Comparing methods with experiment: Poisson's ratio

cubic RbCdF3. In the lab it is 0.316 (perovskite (cubic), 298 K, Hill average from single-crystal constants, ultrasonic pulse). Calculations give 0.32 with r²SCAN, 0.32 with SevenNet-0 (machine-learned potential), 0.341 with LDA+U and 0.328 with PBEsol.

dry ice (CO2). In the lab it is 0.26 (80 K). Calculations give 0.284 with r²SCAN+D3(BJ), 0.332 with LDA, 0.312 with rVV10, 0.31 with vdW-DF-cx and 0.299 with optB88-vdW.

RbCoF3 (Pm-3m). In the lab it is 0.287 (perovskite (cubic), 295 K, Hill average from single-crystal constants, ultrasonic pulse). Calculations give 0.28 with r²SCAN+U.

cubic Sc2O3 (Ia-3). Measurements give 0.288 (polycrystal, 99.8% dense, ultrasonic pulse-echo). Calculations give 0.303 with LDA, 0.286 with B3LYP, 0.299 with PBEsol, 0.29 with HSE06 and 0.29 with r²SCAN.